Experiment gives ThFe2 (I4/mmm) at ambient pressure a volume of 26.69 Å³/atom (diffraction). According to PBEsol, ThFe2 [Fd-3m, #227] (under 3 GPa pressure) has a volume per atom of 15.4 Å3/atom.
At the PET-MAD-S 1.6 (machine-learned potential) level, CdZnO2 [P-4m2] (+1.5% uniaxial strain along [100]) shows a volume per atom of 13.9 Å3/atom.
According to rigid-ion Morse (force field), MgZn2O3 [Imm2, #44] has a volume per atom of 11.8 Å3/atom.
At the optB88-vdW level, GeSn7 [P-43m] (+1.6% uniaxial strain along [110]) shows a volume per atom of 35.2 Å3/atom.
At the PBE level, ScTaO4 [P-4m2, #115] shows a volume per atom of 10.8 Å3/atom.
At the PBE level, Ni3PSn2Cl [R3m] (+2% uniaxial strain along [11-20]) shows a volume per atom of 17.1 Å3/atom.
In the lab, Rb3AuO (Pm-3m) shows a volume of 33.29 Å³/atom (diffraction). According to PBE, antiperovskite Rb3AuO has a volume per atom of 35.7 Å3/atom.
At the PET-OMat-S (machine-learned potential) level, ordered Ga0.5Al0.5P0.25As0.75 [Cm, #8] shows a volume per atom of 22.9 Å3/atom.